Benchmark for PbGeO3 (P2/c)

Volume
- calculated, DFT-r2SCAN: 16.28 Å³/atom
- measured: 15.95 Å³/atom (diffraction)